ErFe6Al6 (space group #71) | GGA-PBE | volume per atom 14 Å³/atom
InGa3AlN5 (space group P1), P1 order with 80% unlike pairs | LDA | electron effective mass m* 0.16 mₑ
CuAuTe2 (space group #166), on the lattice of CuSbTe2 | GGA-PBEsol | ⟨d_NN⟩ 2.880 Å | ⟨d_NN⟩ (Au site, 6-fold coordination) 2.960 Å
VSe2, sheet, +2% biaxial strain in its plane | GGA-PBEsol (remark: without LO-TO splitting) | ω_max(Γ) 338 1/cm
InAlAsBi (space group #160) | LDA (remark: without LO-TO splitting) | ω_max(Γ) 349 1/cm
YInN2 (space group #12), C2/m order | r²SCAN (remark: doubtful: it includes the strain energy of another functional's geometry) | formation energy per atom -1.0 eV atom⁻¹
Zr2TiN (space group #194) | GGA-PBEsol | volume per atom 16 Å³/atom
PtAu (space group #221) | GGA-PBEsol | bulk modulus 223 GPa
ScInAlN3 (space group #8), -3.6% biaxial strain in the (001) plane | PET-MAD-S 1.6+D3(BJ) (machine-learned potential) | elastic strain energy 36.38 meV atom⁻¹ | mean in-plane normal stress in the tension-positive convention -10.41 GPa
osbornite (titanium mononitride) | r²SCAN | bulk modulus 296 GPa [measured: bulk modulus 318 GPa (rock-salt)]
Mg2Cd2ZnHgTe6 (space group #1), C2 order with 75% unlike pairs | LDA | calculated VBM–CBM gap 0.9 eV
alpha-cristobalite GeO2 (space group P41212), +0.8% biaxial strain in the (110) plane | HSE06@PBE | calculated VBM–CBM gap 5.3 eV [measured: unstrained GeO2 (amorphous): optical gap 5.6 eV (absorption edge, fused glass)]
tetragonal perovskite SrNbO3 (space group #140) | SCAN | D(E) averaged from about 0.2 eV below to about 0.2 eV above E_F 0.255 states/eV per atom
titanium(IV) telluride, free-standing 2D crystal | LDA | work function 5.0 eV
Li4H3O3I (space group #11) | LAK | calculated direct band gap 4.754 eV
Sr2ZrSnO6 (space group #87), +0.8% uniaxial strain along [001] | HSE06@PBE | calculated direct band gap 5.997 eV
In4PAsSb2 (space group #160), +1% biaxial strain in the (0001) plane | r2SCAN+rVV10 | calculated VBM–CBM gap 0.0 eV
Cu2Co3Pt (space group Cmmm) | GGA-PBEsol | mass per unit volume 11.82 g/cc | ⟨d_NN⟩ 2.430 Å | unit cell dimension a 4.210 Å | length of lattice vector b 12.56 Å | cell parameter along the c axis 2.651 Å | ⟨d_NN⟩ (Cu site, 14-fold coordination) 2.638 Å
MoSiC2 (space group #156), -1.5% uniaxial strain along [0001] | r²SCAN | volume per atom 12 Å³/atom
Nb8C3N5 (space group #38), +0.75% uniaxial strain along [010] | GGA-PBEsol | D(E) averaged from about 0.4 eV below to about 0.4 eV above E_F 0.422 states/eV per atom | elastic strain energy 1.367 meV atom⁻¹ | axial stress under uniaxial loading (tensile positive) 5.658 GPa
gamma′-Ni3Al (space group Pm-3m), +2.4% uniaxial strain along [001] | GGA-PBEsol | D(E) averaged from about 0.2 eV below to about 0.2 eV above E_F 0.924 states/eV per atom | avg. Fermi velocity v_F 2.353 10⁵ m/s | spin polarization near the Fermi level -37.90 % | maximum local spin moment 0.232 Bohr magnetons | elastic strain energy 2.753 meV atom⁻¹ | axial stress under uniaxial loading (tensile positive) 3.462 GPa [measured: unstrained Ni3Al (cubic Cu3Au type (L1_2), Pm-3m): ordered moment 0.075 μB (for Ni, magnetisation)]
Cs3FeF6 (space group #225) | HSE | maximum local spin moment 4.152 Bohr magnetons
Al2NP (space group #156) | PET-MAD-S 1.6 (machine-learned potential) (remark: without LO-TO splitting) | ω_max(Γ) 668 1/cm
Pb2CGe (space group #31) | revTPSS | D(E) averaged from about 0.2 eV below to about 0.2 eV above E_F 0.158 states/eV per atom